Simulation summary

According to AM05, LaPdSi (space group P-6m2, #187) has a density of states within about 0.2 eV of the Fermi energy of 0.801 states/eV per atom and a Fermi velocity averaged over the Fermi surface of 3.603 10⁵ m/s.

At the MACE-MPA-0 (machine-learned potential) level, BaSrZnO<sub>2</sub>Br<sub>2</sub> (space group Cm, #8) shows an enthalpy of formation of -2.3 eV atom⁻¹.

At the HSEsol level, FePt<sub>2</sub>Ni (space group P4/mmm, #123) (uniaxially strained by -1.5% along [001]) shows a net magnetic moment μ of 1.4 μ_B/atom.

In the lab, unstrained Si3N4 (P63/m) shows a static permittivity of 7.9 (ceramic, hot-pressed, at 10 GHz). According to PBEsol, β-Si<sub>3</sub>N<sub>4</sub> (space group P6<sub>3</sub>/m, #176) (uniaxially strained by -2.25% along [11-20]) has a static ε<sub>r</sub> of 8.

According to PBEsol, Cs<sub>3</sub>Br<sub>2</sub>Cl (space group Cmcm, #63) has a longitudinal sound velocity v<sub>l</sub> (polycrystalline) of 2.328 km s⁻¹, a polycrystalline transverse sound velocity of 1.214 km s⁻¹ and a Debye temperature from elastic constants of 114.2 K.

According to PBEsol, SrPbC<sub>4</sub>N<sub>4</sub>S<sub>4</sub> (space group C2, #5) has an enthalpy of formation of -0.2 eV atom⁻¹.

According to r2SCAN, ScZr<sub>4</sub>Mg (space group Cmmm, #65) has a density of states within about 0.2 eV of the Fermi energy of 1.172 states/eV per atom.

According to revTPSS, PtNi<sub>5</sub> (space group P-6m2, #187) has a calculated energy band gap of 0.0 eV.

At the PET-MAD-S 1.6 (machine-learned potential) level, Ca<sub>2</sub>SnO<sub>4</sub> (space group Pbam, #55) ((001)-plane biaxial strain: +3%) (remark: without LO-TO splitting) shows an ω<sub>max</sub>(Γ) of 579 cm^-1.

At the PBEsol level, La<sub>3</sub>GaO (space group P4/mmm, #123) shows a min. optical phonon freq. at Γ (imag. as negative) of 75.53 cm^-1.

At the vdW-DF-cx level, W<sub>2</sub>RhCu (space group I4/mmm, #139) shows an enthalpy of formation of 0.2 eV atom⁻¹.

At the r2SCAN level, VTiGe<sub>4</sub> (space group C2/m, #12) shows a density of states within about 0.2 eV of the Fermi energy of 0.525 states/eV per atom.

At the PBEsol level, MoPd<sub>3</sub> (space group I4/mmm, #139) shows a density of states within about 0.2 eV of the Fermi energy of 0.754 states/eV per atom, a Fermi velocity averaged over the Fermi surface of 3.791 10⁵ m/s, a Hill shear modulus of 105.3 GPa, a Young's modulus (Voigt–Reuss–Hill average) of 276.1 GPa, an elastic constant C<sub>11</sub> of 332.9 GPa and an elastic constant C<sub>12</sub> of 212.3 GPa.

At the PBEsol level, Ga<sub>4</sub>PBi<sub>3</sub> (space group R3m, #160) shows a V/N of 29 A^3/atom.

At the HSE06 level, Lu10CuAu (space group I4/mmm) (+2.4% uniaxial strain along [001]) shows a calculated energy band gap of 0.0 eV.

According to r2SCAN, CuInSiTe<sub>4</sub> (space group I-4, #82) has a V/N of 32 A^3/atom.

At the r2SCAN+D3(BJ) level, N<sub>4</sub>I<sub>3</sub>BrCl<sub>4</sub> (space group P-1, #2) shows a ρ<sub>calc</sub> of 2.954 g cm⁻³, an average distance from each atom to its closest neighbor of 2.036 Å, an a of 7.769 Å, a lattice constant b of 7.904 Å, a lattice parameter c of 7.915 Å and a mean Br–neighbor distance (2 nearest neighbors) of 2.410 Å.

According to HSE06, CdZnSe2 (space group Pmc21) has an enthalpy of formation of -0.8 eV atom⁻¹.

According to PBEsol, Ni<sub>6</sub>GeAs (space group P4/mmm, #123) (at the lattice parameters of Ni<sub>6</sub>SnAs) has a density of states within about 0.2 eV of the Fermi energy of 0.686 states/eV per atom.

According to PBEsol, CaPtSn (space group P4/nmm, #129) has a V/N of 24 A^3/atom.

According to WC, cubic perovskite BaFeO<sub>3</sub> (pressure: 1.5 GPa) has a density of states within about 0.2 eV of the Fermi energy of 0.218 states/eV per atom, a spin polarisation in the vicinity of the Fermi level of -17.78 % and a maximum local spin moment of 2.895 Bohr magnetons.

At the HSE06 level, Ga<sub>3</sub>Ge (space group Fm-3m, #225) shows an enthalpy of formation of 0.2 eV atom⁻¹.

At the PET-OMAD-S (machine-learned potential) level, BeZnGe2As4 (space group I-42m) shows a Hill shear modulus of 40.76 GPa, a Young's modulus (Voigt–Reuss–Hill average) of 101.6 GPa, an elastic constant C<sub>11</sub> of 105.5 GPa, an elastic constant C<sub>12</sub> of 46.93 GPa, an elastic constant C<sub>13</sub> of 49.22 GPa and an elastic constant C<sub>33</sub> of 100.3 GPa.

At the HSE06 level, MgTl<sub>2</sub>SiSe<sub>4</sub> (space group I-42m, #121) shows an a of 8.150 Å, a lattice parameter c of 6.565 Å, a ρ<sub>calc</sub> of 5.918 g cm⁻³ and an average distance from each atom to its closest neighbor of 2.579 Å.

According to TM, Zr<sub>6</sub>Cr<sub>3</sub>NiIr<sub>2</sub> (space group Cmmm, #65) (remark: doubtful: it includes the strain energy of another functional's geometry) has an enthalpy of formation of -0.3 eV atom⁻¹.

As measured, TiAu (orthorhombic Pmma) has a = 4.622, b = 2.914, c = 4.897 Å (5 K, neutron powder diffraction, on the paper's own axes). At the r2SCAN level, B19 TiAu ((100)-plane biaxial strain: -1%) shows an a of 4.638 Å, a lattice constant b of 2.932 Å, a lattice parameter c of 4.892 Å, a ρ<sub>calc</sub> of 12.22 g cm⁻³, an average distance from each atom to its closest neighbor of 2.834 Å and a minimum distance from Ti to its nearest neighbors of 2.834 Å.

According to r2SCAN, CsRbAuSb (space group P2<sub>1</sub>/m, #11) (remark: doubtful) has a conduction-band effective mass of 0.56 m_e.

At the r2SCAN level, K2TeSOF4 (space group Cm) (remark: doubtful: two programs disagree under PBEsol) shows an a of 12.54 Å.

According to B3PW91, ZnHg<sub>3</sub>SeTe<sub>3</sub> (space group R3m, #160) has a calculated minimum direct energy gap of 0.734 eV.

At the r2SCAN level, CaNb<sub>2</sub>O<sub>6</sub> (space group C2/m, #12) shows a conduction-band effective mass of 1.22 m_e.

At the rVV10 level, HfZrS<sub>3</sub>Te (space group P3m1, #156) ((0001)-plane biaxial strain: -0.75%) shows a density of states within about 0.2 eV of the Fermi energy of 0.255 states/eV per atom, a strain energy E<sub>s</sub> of 1.098 meV per atom and an average of the two in-plane principal stresses (tension taken as positive) of -0.887 GPa.

According to PET-MAD-S 1.6 (machine-learned potential), Pd<sub>7</sub>Au (space group Fm-3m, #225) has a Hill shear modulus of 37.35 GPa, a Young's modulus (Voigt–Reuss–Hill average) of 104.0 GPa, an elastic constant C<sub>11</sub> of 186.2 GPa, an elastic constant C<sub>12</sub> of 148.0 GPa, an elastic constant C<sub>44</sub> of 58.36 GPa and a Poisson's ratio from the Hill-averaged bulk and shear moduli of 0.392.